Formula & Symmetry & Case & Theory & Remark & Atomic volume [Å³ per atom] & measured \\
\hline
Ga$_{3}$Al$_{2}$N$_{2}$P$_{3}$ & R3m & - & r²SCAN-L & - & 16.6 & - \\
CsSnBr$_{3}$ & R-3c & - & HSE06 & - & 39.9 & - \\
ZnMoO$_{4}$ & P2$_{1}$/c & - & PBEsol & doubtful: the cell may not be fully relaxed & 26.0 & ZnMoO4 (P-1): volume = 14.27 Å³/atom (diffraction) \\
GaAlAs2 & P2/m & - & PBEsol & - & 23.4 & - \\
SrCuSeF & P4/nmm & -1% uniaxial strain along [110] & HISS & - & 18.3 & unstrained SrCuSeF (P4/nmm): volume = 18.25 Å³/atom (diffraction) \\
Pd$_{5}$PtSn$_{2}$ & I4/mmm & - & r2SCAN & - & 16.1 & - \\
ordered Sn$_{0.1}$Ge$_{0.3}$Si$_{0.6}$ & Imm2 & -1.5% biaxial strain in the (100) plane & PET-MAD-S 1.6 (machine-learned potential) & - & 21.7 & - \\
NaSrAlH$_{6}$ & F-43m & - & PBEsol & - & 10.8 & - \\
InGa$_{2}$Al$_{2}$P$_{3}$Sb$_{2}$ & Cm & - & r²SCAN+D3(BJ) & - & 24.1 & - \\
Ru5Al3 & P-6m2 & - & r2SCAN & - & 14.0 & - \\
K2LiSb & R3m & - & r²SCAN+D3(BJ) & - & 31.8 & - \\
H$_{3}$SBr & R3m & -1.5% uniaxial strain along [1-100] & BEEF-vdW & doubtful: it relaxed to a cell whose proportions differ from the given one's by over 8% & 18.1 & - \\
Ru3Ir & P-6m2 & - & MS2 & - & 13.6 & - \\
BeZn2STe2 & Imm2 & - & PET-MAD-S 1.6 (machine-learned potential) & - & 23.4 & - \\
HfTaCSb & P63mc & - & PET-OMat-S (machine-learned potential) & - & 16.7 & - \\
CdZn3SeTeS2 & Amm2, orthorhombic & - & HSE06 & - & 24.2 & - \\
Sn$_{2}$CN$_{4}$ & Aea2 & - & r2SCAN & - & 19.0 & - \\
SrAl$_{4}$O$_{7}$ & C2/c & -1% biaxial strain in the (001) plane & r2SCAN & - & 12.9 & unstrained SrAl4O7 (C2/c): volume = 13.03 Å³/atom (diffraction) \\
NaTl$_{2}$NbSe$_{4}$ & I-42m & - & PBEsol & - & 28.0 & - \\
ordered Mg$_{0.5}$Hg$_{0.5}$Te & P-4m2 & -0.5% biaxial strain in the (001) plane & PET-OMat-S+D3(BJ) (machine-learned potential) & - & 33.9 & - \\
CaMg$_{2}$Ag$_{3}$ & P4/mmm & - & HSE06 & - & 20.9 & - \\
CaMgS2 & P4/mmm & +1.2% biaxial strain in the (001) plane & r²SCAN+D4 & - & 20.8 & - \\
half-Heusler LiZnAs & F-43m & -2% uniaxial strain along [110] & PBEsol & - & 16.7 & - \\
Zn$_{2}$SnPbSb$_{4}$ & I-4 & at 1.5 GPa & PET-OMat-S (machine-learned potential) & - & 32.3 & - \\
AlPGeS & P3m1 & - & rVV10 & - & 22.5 & - \\
hexagonal WSi2 & P6222 & +1.6% uniaxial strain along [11-20] & N12 & - & 13.5 & unstrained WSi2 (I4/mmm): volume = 13.48 Å³/atom (diffraction) \\
Ti4B2PSe & P-6m2 & - & r2SCAN & - & 13.9 & - \\
HfTaN & Pmn2$_{1}$ & - & MACE-MPA-0 (machine-learned potential) & - & 14.4 & - \\
ordered Hg$_{0.75}$Zn$_{0.25}$Te & Pm & -3.6% uniaxial strain along [100] & r2SCAN & - & 33.1 & - \\
K2CoF2Br2 & C2/m & - & r²SCAN+rVV10 & - & 21.8 & - \\
LiVSeS$_{2}$ & Cm & - & HSE06 & - & 23.7 & - \\
Sc$_{2}$Se$_{2}$Te & Immm & +0.5% biaxial strain in the (100) plane & r2SCAN & - & 27.3 & - \\